| Crystal | Symmetry | Case | Theory | Result | experiment |
|---|---|---|---|---|---|
| Au5Sn | R32 | +0.8% uniaxial strain along [0001] | GGA-PBEsol | ρλ product along [001] 18.20 10⁻¹⁶ Ω m²; uniaxial stress σ (positive in tension) 0.955 GPa | - |
| Ag | Fm-3m, #225 | - | GGA-PBEsol | EPC constant λ 0.122; electron mean free path λ (300 K) 52.61 nm | electron–phonon coupling constant 0.1 (empirical, from tunnelling, Tc and specific heat) |
| Li | Fm-3m, #225 | +1.2% biaxial strain in the (110) plane | MEAM (force field) | volume 21.6 Å^3/atom | unstrained Li (Fm-3m): volume 21.35 Å³/atom (diffraction) |
| 2H-ZnS | - | +0.5% uniaxial strain along [0001] | HSE06@PBE | calculated band gap 3.45 eV | unstrained ZnS (2H, P63mc): band gap 3.91 eV (2 K, gap at Gamma) |